Simulation summary

* α-CF4 [C2/c]: B3LYP calculated smallest direct gap 11.92 eV
* cubic cadmium(II) sulfide [F-43m]: CHGNet 0.3.0 (machine-learned potential) volume 26 Å³/atom; vs lab value: volume = 24.81 Å³/atom (diffraction)
* MgPbSnSe3 [P3m1]: GGA-PBEsol bulk modulus 58 GPa
* wurtzite zinc polonide, +2% (0001) biaxial strain: GGA-PBEsol calculated band gap 0.0 eV
* cubic TaRuCoGa intermetallic [P-43m]: MACE-MPA-0 (machine-learned potential) formation energy -0.4 eV/atom
* tetragonal KGaSiS4 [I-4], I-4 site ordering, fraction of unlike pairs = 33%: r²SCAN energy relative to the I-4 order with 100% unlike pairs 62.11 meV/atom
* tetragonal Au5Al intermetallic [P4/mmm], -0.8% (001) biaxial strain: EAM (force field) (remark: doubtful: it relaxed to a cell whose proportions differ from the given one's by over 8%) energy relative to the unstrained cell 0.293 meV/atom, mean in-plane stress, positive in tension -0.300 GPa
* monoclinic C4H12CuN2O6 [C2/c]: rVV10 net magnetic moment 0.0 μB/atom
* trigonal potassium titanium nitride K2TiN2 [P-3m1], -1.2% (0001) biaxial strain: r²SCAN density of states within about 0.2 eV of the Fermi level 0.438 states/eV per atom, energy relative to the unstrained cell 3.199 meV/atom, mean in-plane stress, positive in tension -2.325 GPa
* trigonal WVSTe3 [P3m1], fixed WMoSTe3 cell: r2SCAN+rVV10 mean distance to the nearest neighbour 2.605 Å, mean distance from the V site to its 6 nearest neighbours 2.611 Å
* monoclinic C3H6NSb [C2/c], under 1 GPa: rVV10 lowest optical phonon at the zone centre (negative if imaginary) 33.13 cm⁻¹
* hexagonal tantalum ruthenium nitride Ta2RuN3 [P-6]: r²SCAN volume 11 Å³/atom
* L12 trinickel silicide, (110) biaxial strain, ε_∥ = +2%, ε_⊥ = 0: r²SCAN mean distance to the nearest neighbour 2.450 Å, shortest distance from Si to its first shell of neighbours 2.450 Å, longest distance from Si to its first shell of neighbours 2.499 Å
* monoclinic sodium gallium chloride Na4GaCl5 [C2/m], +2% (001) biaxial strain: r²SCAN volume 24 Å³/atom
* tetragonal barium scandium oxide Ba2Sc2O5 [P4/mmm], under 9 GPa: GGA-PBEsol volume 14 Å³/atom
* rhombohedral lithium iridium tin oxide LiIrSn2O6 [R3], fixed LiIrPb2O6 cell: r²SCAN bulk modulus 81 GPa
* tetragonal CoAg6Al intermetallic [P4/mmm]: SOGGA net magnetic moment 0.0 μB/atom
* tetragonal lanthanum cerium tin oxide LaCe2SnO [P4/mmm]: GGA-PBEsol calculated band gap 0.0 eV
* In3GaAl2Sb5P [Cm]: GGA-PBEsol onset of strong absorption (10 per μm) 1.395 eV, reflectance at 589 nm 42.14 %, refractive index at 589 nm 4.040, extinction coefficient at 589 nm 1.590, refractive index at 193 nm 0.724, extinction coefficient at 193 nm 2.155
* tetragonal Mg5Pd4Fe intermetallic [P4/mmm]: r²SCAN (remark: doubtful) density of states within about 0.2 eV of the Fermi level 0.372 states/eV per atom
* Co3AlNi4 [P2/m]: GGA-PBEsol volume 11 Å³/atom
* C20H28Br2O4 [P21/c], at 4 GPa: r2SCAN+D3(BJ) volume 8 Å³/atom; vs lab value: C20H28Br2O4 (P21/c) at ambient pressure: volume = 9.72 Å³/atom (100 K, diffraction)
* FeCo2Ge4 [C2/m]: MACE-MPA-0 (machine-learned potential) lowest optical phonon at the zone centre (negative if imaginary) 109.6 cm⁻¹
* Pb3Hg2Te5 [R-3m]: r²SCAN formation energy -0.3 eV/atom